Calculated properties

- orthorhombic Cu$_{2}$CsCl$_{3}$ (Cmcm): r2SCAN calculated lowest direct bandgap 2.08 eV; vs observed: Cu2CsCl3 (Cmcm): optical gap 4.33 eV (film, 90 K, optical absorption)
- tetragonal LaAsTe (P4/nmm): PBE formation energy -1.2 eV atom⁻¹